Th2S3-type Ti2O3: theory against experiment

### Bulk modulus
| source | value | notes |
|---|---|---|
| r2SCAN+rVV10 | 265 GPa | calculated |
| PBE | 234 GPa | calculated |
| r2SCAN+U | 209 GPa | calculated |
| r2SCAN | 258 GPa | calculated |
| expt. | 258.3 GPa | powder, synchrotron X-ray diffraction under pressure |
| expt. | 296 GPa | powder, synchrotron X-ray diffraction in a diamond anvil cell |